At the r2SCAN+D3(BJ) level, Ba₄RhAsCl₂ in No. 10 shows a volume per atom of 34.3 Å³ per atom.
At the r2SCAN meta-GGA level, Fe₃Ni₄Ge in No. 123 (at 8 GPa) shows a volume per atom of 10.9 Å³ per atom.
According to BEEF-vdW, BaPdH₂ in No. 166 has a volume per atom of 21.1 Å³ per atom.
According to optPBE-vdW, ZrTa₂C in No. 65 (-1% biaxial strain in the (001) plane) has a volume per atom of 16.2 Å³ per atom.
At the HSE06 hybrid DFT level, Cd₃HgZn₂Te₆ in No. 156 shows a volume per atom of 33.2 Å³ per atom.
According to r2SCAN+rVV10, ThCdNAs in No. 166 (+1.5% uniaxial strain along [11-20]) has a volume per atom of 20.8 Å³ per atom.
At the vdW-DF3-opt2 level, Nb₂Co in No. 140 (+3% biaxial strain in the (110) plane) shows a volume per atom of 15.6 Å³ per atom.
In experiments on Nb3In (Pm-3n) at ambient pressure, the volume is 18.64 Å³/atom (diffraction). According to PET-MAD-S 1.6 (machine-learned potential), Nb3In in Pm-3n (at 6 GPa) has a volume per atom of 18.1 Å³ per atom.
At the HSE06 hybrid DFT level, AgPdAu6 in I4/mmm shows a volume per atom of 17.2 Å³ per atom.
According to HSE06 hybrid DFT, Mg2OS in I-42d has a volume per atom of 16.3 Å³ per atom.
At the r2SCAN+SOC level, AgPt5 in C2/m shows a volume per atom of 15.5 Å³ per atom.
According to r2SCAN-L, Ca2PdNiZn in Imm2 (at 5 GPa) has a volume per atom of 18.9 Å³ per atom.
At the DFT (PBEsol) level, WMn₂Pt in No. 123 shows a volume per atom of 12.9 Å³ per atom.
At the r2SCAN+SOC level, InGaSbAs in Cc shows a volume per atom of 28.5 Å³ per atom.
At the PBEsol+D3 level, SrB₂C₂ in No. 140 shows a volume per atom of 11.5 Å³ per atom.
According to DFT (PBEsol), SnAgGe in No. 216 has a volume per atom of 22.3 Å³ per atom.